C2H8N2O3 (Pna21): calculated and measured properties

Volume. Experiment gives 9.27 Å³/atom (173 K, diffraction). Calculations give 8.47 Å³/atom with r²SCAN+rVV10.